First-principles data

- antiperovskite Sc3InB (Pm-3m): PBE lowest optical phonon at the zone centre (negative if imaginary) 113.5 cm⁻¹
- cubic Mg2Si, +2.4% strain along the [111] axis, no transverse cell relaxation: PBE energy relative to the unstrained cell 4.205 meV/atom, uniaxial stress, positive in tension 2.505 GPa
- zinc-blende Si0.5Ge0.5, at 1 GPa: PBEsol volume 21.2 Å³/atom
- L10 PtZn: PBEsol volume 14.0 Å³/atom [measured: volume 14.40 Å³/atom (diffraction)]